Calculated properties

Q: What does r²SCAN give for CoAgRu6 (P2/m)?
A: The magnetization M is 0.3 μB/atom.

Task: estimate the optPBE-vdW result for Ti3SiB (Cmcm).
Answer: electronic DOS in a window of about ±0.2 eV centered on the Fermi energy 0.755 states/eV per atom

Task: estimate the HSE result for SrLa2HfO6 (R-3).
Answer: mean atomic volume 16 A^3/atom

Task: estimate the LDA result for C10H6Br2AgI4N2 (P-1) (under an applied pressure of 2 GPa).
Answer: theoretical E_g 0.0 eV

Q: What does GGA-PBEsol give for ordered Cs0.5Rb0.5NaCdO2 (C2)?
A: The m_h* (harmonic average over directions) is 1.261 m_e.

Q: What does r²SCAN+D3(BJ) give for PtTa2S2Se4 (P3m1) (constrained to the HfTa2S2Se4 lattice)?
A: The mean distance to the closest neighbouring atom is 2.538 angstrom and the Pt-site bond length averaged over the 6 nearest neighbours is 2.434 angstrom.

Task: estimate the MACE-MPA-0+D3(BJ) (machine-learned potential) result for Mg2GeO4 (Fd-3m) (under an applied pressure of 2.5 GPa).
Answer: mean atomic volume 10 A^3/atom
Measurements on Mg2GeO4 (Fd-3m) at ambient pressure find a volume of 10.01 Å³/atom (diffraction).

Task: estimate the HSE result for Li2ZrF6 (P-31m).
Answer: theoretical minimum direct band gap 9.232 eV